crystal & space group & case & functional & remark & result & measured \\
\hline
BeSO$_4$ & I$\bar{4}$, No. 82 & -1.2% biaxial strain in the (001) plane & GLLB-SC & doubtful & directionally averaged hole effective mass (harmonic mean) 5.304 m_0 & - \\
vacancy-ordered double perovskite Rb$_2$ZrCl$_6$ & - & on the lattice of Rb2TiCl6 & WC & - & directionally averaged hole effective mass (harmonic mean) 1.661 m_0 & - \\
ordered Sc$_{0.5}$In$_{0.5}$N & P$\bar{4}$m2, No. 115 & - & revPBE & - & directionally averaged hole effective mass (harmonic mean) 1.126 m_0 & - \\
AlN & - & +2% biaxial strain in the (0001) plane & DFT-LDA & - & directionally averaged hole effective mass (harmonic mean) 0.663 m_0; E$_{strain}$ 11.33 meV/atom; half-trace of the in-plane stress tensor (compression negative) 8.669 GPa & - \\
wurtzite CuCl & P63mc & - & GFN1-xTB (tight binding) & - & directionally averaged hole effective mass (harmonic mean) 2.658 m_0 & CuCl (F-43m): hole mass = 2 m_e (from emission band temperature shift, exciton-electron collision emission) \\
ordered Ga$_{0.5}$Al$_{0.5}$P & R3m, No. 160 & on the lattice of InAlP2 & DFT-LDA & - & directionally averaged hole effective mass (harmonic mean) 0.214 m_0 & - \\
zinc-blende CdTe & F-43m & at 1.5 GPa & LAK & - & directionally averaged hole effective mass (harmonic mean) 0.222 m_0 & CdTe (F-43m) at ambient pressure: hole mass = 0.72 mₑ (of the heavy hole) \\
anatase TiO$_2$ & - & at 7.5 GPa & DFT (PBE) & - & directionally averaged hole effective mass (harmonic mean) 1.448 m_0 & TiO2 (anatase, I41/amd) at ambient pressure: hole mass = 0.8 m_e (298 K) \\
beta-cristobalite SiO$_2$ & I$\bar{4}$2d, No. 122 & at 8 GPa & r2SCAN meta-GGA & doubtful & directionally averaged hole effective mass (harmonic mean) 4.875 m_0 & - \\
wurtzite ZnS & P6$_3$mc, No. 186 & -3% biaxial strain in the (0001) plane & DFT (PBE) & - & directionally averaged hole effective mass (harmonic mean) 0.450 m_0 & unstrained ZnS (P63mc): hole mass = 0.49 m_e (in the basal plane, top) \\
MgO & - & - & LAK & - & directionally averaged hole effective mass (harmonic mean) 0.916 m_0 & - \\
α-GeTe & - & - & DFT (PBEsol) & - & directionally averaged hole effective mass (harmonic mean) 0.128 m_0; Hill shear modulus 33.20 GPa; E$_{VRH}$ 79.58 GPa; C$_{11}$ 105.9 GPa; C$_{12}$ 19.16 GPa & hole mass = 0.3 m_e (2e+20 carriers per cm³, density-of-states), shear modulus = 23.4 GPa (ultrasonic pulse-echo time of flight), Young's modulus = 58.5 GPa (rhombohedral, ceramic, 300 K, derived from ultrasonic sound velocities) \\
wurtzite ZnTe & - & at 6 GPa & DFT-LDA & - & directionally averaged hole effective mass (harmonic mean) 0.241 m_0 & ZnTe (F-43m) at ambient pressure: hole mass = 0.65 m_e (298 K) \\
wurtzite BeO & P6$_3$mc, No. 186 & - & PBE+D3(BJ) & - & directionally averaged hole effective mass (harmonic mean) 1.041 m_0 & - \\
ordered Sc$_{0.5}$Al$_{0.5}$N & P4/mmm, No. 123 & +3.6% uniaxial strain along [110] & WC & - & directionally averaged hole effective mass (harmonic mean) 0.292 m_0 & - \\
hexagonal Na3Sb & P63/mmc & - & DFT (PBE) & - & directionally averaged hole effective mass (harmonic mean) 0.165 m_0 & - \\
YScInN$_3$ & P3m1, No. 156 & - & WC & doubtful & directionally averaged hole effective mass (harmonic mean) 0.418 m_0 & - \\
Li$_2$O & Fm$\bar{3}$m, No. 225 & -1% biaxial strain in the (001) plane & DFT-LDA & doubtful & directionally averaged hole effective mass (harmonic mean) 1.320 m_0 & - \\
InAl$_2$Sb$_3$ & P3m1, No. 156 & - & PBEsol+D3(BJ) & - & directionally averaged hole effective mass (harmonic mean) 0.114 m_0 & - \\
GeC & R-3m & +2.4% uniaxial strain along [0001] & GFN1-xTB (tight binding) & - & directionally averaged hole effective mass (harmonic mean) 0.226 m_0; E$_{strain}$ 7.255 meV/atom; uniaxial stress (tension positive) 7.266 GPa & - \\
NaInO$_2$ & P6$_3$/mmc, No. 194 & on the lattice of CuInO2 & DFT (PBEsol) & doubtful & directionally averaged hole effective mass (harmonic mean) 1.952 m_0 & - \\
NaCl-type CaS & - & +1.5% biaxial strain in the (001) plane, other dimensions held & DFT (PBE) & - & directionally averaged hole effective mass (harmonic mean) 0.512 m_0; E$_{strain}$ 4.590 meV/atom; half-trace of the in-plane stress tensor (compression negative) 1.995 GPa & - \\
GaP & - & +2.4% biaxial strain in the (001) plane, other dimensions held & SCAN & - & directionally averaged hole effective mass (harmonic mean) 0.196 m_0; E$_{strain}$ 17.09 meV/atom; half-trace of the in-plane stress tensor (compression negative) 4.588 GPa & unstrained GaP (F-43m): hole mass = 0.6 m_e (single value) \\
antiperovskite Ca$_3$NBi & - & - & DFT-LDA & - & directionally averaged hole effective mass (harmonic mean) 0.102 m_0 & - \\
AlAs & - & -2.4% biaxial strain in the (110) plane & r2SCAN meta-GGA & - & directionally averaged hole effective mass (harmonic mean) 0.277 m_0; E$_{strain}$ 13.75 meV/atom; half-trace of the in-plane stress tensor (compression negative) -4.042 GPa & - \\
Ga$_2$AlNAs$_2$ & I$\bar{4}$m2, No. 119 & - & r2SCAN meta-GGA & - & directionally averaged hole effective mass (harmonic mean) 0.151 m_0 & - \\
ZnSe & - & - & WC & - & directionally averaged hole effective mass (harmonic mean) 0.214 m_0 & hole mass = 0.6 m_e (density-of-states) \\
InAl$_2$N$_3$ & I$\bar{4}$m2, No. 119 & - & GLLB-SC & - & directionally averaged hole effective mass (harmonic mean) 0.639 m_0 & - \\
BaCuSF & P4/nmm, No. 129 & - & LDA+U & doubtful & directionally averaged hole effective mass (harmonic mean) 0.805 m_0 & - \\
Al$_2$GaN$_3$ & Immm, No. 71 & - & WC & - & directionally averaged hole effective mass (harmonic mean) 0.700 m_0 & - \\
In$_2$AlN$_3$ & P$\bar{3}$m1, No. 164 & +2.4% uniaxial strain along [0001] & revPBE & - & directionally averaged hole effective mass (harmonic mean) 0.684 m_0 & - \\
GaSb & - & - & MS2 & - & directionally averaged hole effective mass (harmonic mean) 0.062 m_0 & hole mass = 0.28 mₑ (of the heavy holes) \\